DFT results

gallium monophosphide [Pa-3, No. 205] | DFT-r2SCAN | Poisson's ratio (Hill average) 0.203 | Vickers hardness (empirical estimate) 9.450 GPa | longitudinal speed of sound in a polycrystal 6.169 km/s | transverse speed of sound in a polycrystal 3.765 km/s | elastic Debye temperature 464.4 K; vs experiment: GaP (F-43m): Poisson's ratio = 0.244 (isotropic average of measured elastic constants), longitudinal speed of sound = 6.33 km/s, transverse speed of sound = 3.75 km/s; GaP (zincblende, F-43m): Knoop hardness = 945 kgf/mm², Debye temperature = 445 K
GeBiInTe4 [I-4m2], at 2 GPa | DFT-r2SCAN (remark: doubtful) | density of states within about 0.2 eV of the Fermi level 0.223 states/eV per atom
molybdenum(IV) telluride, two-dimensional crystal, +4.5% uniaxial strain in its plane, at right angles to a shortest lattice vector | DFT-r2SCAN | electron affinity 4.16 eV
ordered W0.5Mo0.5O3 [Imma, No. 74] | DFT-PBEsol | calculated smallest direct gap 0.188 eV
cupric selenide [P4/nmm, No. 129] | revPBE (remark: doubtful: it includes the strain energy of another functional's geometry) | formation energy -0.01 eV/atom; vs experiment: CuSe (α, P63/mmc): formation enthalpy = -39.5 kJ/mol, or -0.205 eV/atom (298.15 K, direct synthesis calorimetry)
Cd2ZnO3 [P-6m2] | DFT-r2SCAN | volume 14.3 Å³/atom
K5AgTe3 [P-62m, No. 189] | PW91 | mean electron effective mass 0.25 m_e
K2RbBiBr6 [Fm-3m, No. 225] | DFT-PBEsol | volume 43.0 Å³/atom
LiAuSn [P6_3/mmc, No. 194] | MACE-MPA-0 (machine-learned potential) | formation energy -0.44 eV/atom
CdHg2SeTe2 [P3m1], +3.6% shear strain between [1-100] and [11-20] | DFT-PBE | lowest optical phonon at the zone centre (negative if imaginary) 19.84 cm⁻¹
ordered W0.5Mo0.5N [P6_3/mmc, No. 194] | DFT-PBE (remark: doubtful: it includes the strain energy of another functional's geometry) | formation energy -0.28 eV/atom
HfSi2C3 [I-4m2, No. 119] | PET-OMat-S (machine-learned potential) | elastic constant C44 16.77 GPa | Poisson's ratio (Hill average) 0.372
β-Si3N4 [P63/m], started as P63/m | AM05 | formation energy -1.25 eV/atom; vs experiment: formation enthalpy = -828 kJ/mol (powder, 298.15 K, fluorine combustion calorimetry)
Ta3Al5 [Pmmm] | PET-OMAD-S (machine-learned potential) | bulk modulus 143 GPa
Tb9V3RePd [Pm, No. 6] | DFT-PBE | volume 25.1 Å³/atom
OsRu3B8 [Amm2] | DFT-PBE | density of states within about 0.4 eV of the Fermi level 0.233 states/eV per atom
H4ScNF4 [I4/mcm], at 4 GPa | GLLB-SC | calculated smallest direct gap 10.59 eV
TiSnNbS6 [P3m1], +1% uniaxial strain along [11-20] | PBE+D3(BJ) | volume 19.7 Å³/atom
Mn2FeNi9 [P4/mmm, No. 123] | SevenNet-0 (machine-learned potential) | bulk modulus 175 GPa
MgZn2S3 [P3m1], +2% biaxial strain in the (0001) plane | PBE0 | calculated band gap 4.25 eV
HfWO5 [Amm2, No. 38] | DFT-PBE | formation energy -2.59 eV/atom
diantimony tritelluride, two-dimensional crystal | DFT-HSE06 | calculated smallest direct gap 1.228 eV
zinc-blende GaN [F-43m] | GW (G0W0 from PBE) | calculated band gap 2.50 eV; vs experiment: band gap = 3.3 eV (cubic)
TiPSe3, two-dimensional crystal | MACE-MPA-0 (machine-learned potential) | formation energy -0.57 eV/atom
GaInAs2 [C2/m], on the lattice of GaInSb2 | DFT-PBE | calculated band gap 0.00 eV; vs experiment: Ga0.5In0.5As (alloy): band gap = 0.8 eV (polycrystal, 100 K, direct, n = 5e16 to 2.5e18 cm-3, photoconductivity)
SnSSe [C2/m, No. 12], -1.5% uniaxial strain along [010] | HSE06@PBE | calculated smallest direct gap 1.703 eV
molybdenum diboride [P6_3/mmc, No. 194] | DFT-r2SCAN | volume 9.1 Å³/atom; vs experiment: MoB2 (P6/mmm): volume = 8.27 Å³/atom (diffraction)
WMo2N3 [Cm, No. 8] | PET-MAD-S 1.6 (machine-learned potential) (remark: without LO-TO splitting) | highest zone-center phonon frequency 613 cm-1
SrPbSn2O6 [I-42m, No. 121], +2% uniaxial strain along [001] | RPBE | calculated smallest direct gap 1.613 eV
Ge2Y2Te5 [P-3m1, No. 164], -0.75% biaxial strain in the (0001) plane | rVV10 | strain normal to the (0001) plane 0.572 %
chalcopyrite LiInS2 [I-42d] | DFT-PBEsol | calculated smallest direct gap 2.182 eV; vs experiment: LiInS2 (orthorhombic, Pna21): band gap = 3.57 eV (direct)
ordered Hf0.25Zr0.25Ti0.5Se2 [Pmm2, No. 25] | MACE-MPA-0+D3(BJ) (machine-learned potential) | formation energy -1.09 eV/atom